Calculated properties

Pb3Zn2Te5 in I-4m2
functional: DFT-PBEsol
cell volume per atom: 38 Å³/atom

BiInO2S in #99, lattice parameters set to BiGaO2S values
functional: DD-RSH-CAM
computed E_gap: 3.0 eV

MnZnSe2 in R-3m
functional: DFT (LDA)
remark: not the ground state
magnetic moment: 1.2 μB per atom

Mg2AsCl in P4/mmm
functional: DFT (LDA)
density of electronic states g(E) within roughly 0.2 eV on either side of the Fermi level: 0.116 states/eV per atom

Sn4SiGe3 in R3m
functional: DFT (LDA)
density of electronic states g(E) within roughly 0.2 eV on either side of the Fermi level: 0.096 states/eV per atom

Se4Sn2TaTe2 in #12
functional: DFT-PBEsol
density of electronic states g(E) within roughly 0.4 eV on either side of the Fermi level: 0.414 states/eV per atom

W6AlGa2C3 in Cm
functional: HSEsol
density of electronic states g(E) within roughly 0.4 eV on either side of the Fermi level: 0.469 states/eV per atom
enthalpy of mixing ΔH_mix from the R3m end members W2GaC and W2AlC: 5.689 meV atom⁻¹

HfMg2OS3 in #8
functional: MACE-MPA-0 (machine-learned potential)
remark: without LO-TO splitting
top zone-centre optical mode: 498 cm-1

anatase-type ZrO2 in I41/amd
functional: DFT-PBEsol
frequency of the lowest Γ-point optical mode (negative values denote imaginary frequencies): 123.1 cm-1
ε∞ (isotropic average): 4.476
n_avg (long-wavelength limit, mean over directions): 2.116
refractive index difference ne − no: -0.048
measured: ZrO2 (phase not stated): refractive index 2.2 (average index), size of the birefringence 0.07; ZrO2 (tetragonal, P42/nmc): electronic permittivity 4.9 (average over directions)

MgI2 (magnesium diiodide) in #166
functional: DFT (LDA)
cell volume per atom: 32 Å³/atom
measured: MgI2 (P-3m1): volume 34.18 Å³/atom (150 K, diffraction)

Sr2MgSb2 in Cmc21
functional: PET-OMat-S (machine-learned potential)
remark: without LO-TO splitting
top zone-centre optical mode: 240 cm-1

HfAuAl in F-43m
functional: GW (G₀W₀@r2SCAN)
computed direct band gap: 1.254 eV